## TiZnTl2S4 in C2/m, #12, +1.5% shear strain between [100] and [010]
PET-MAD-S 1.6 (machine-learned potential) results
energy relative to the unstrained structure: 0.321 meV atom⁻¹
tangential stress: 0.309 GPa

## body-centered cubic Mo
GGA-PBEsol results
volume per atom: 15.4 A^3/atom
observed: volume = 15.58 Å³/atom (diffraction)